According to HSE06@PBE, WMoS$_2$Se$_2$ (P$\bar{6}$m2) has a calculated VBM–CBM gap of 1.16 eV. As measured, WMoS2Se2 (alloy, P63/mmc) has an optical gap of 1.74 eV (nanostructure, UV-Vis absorbance).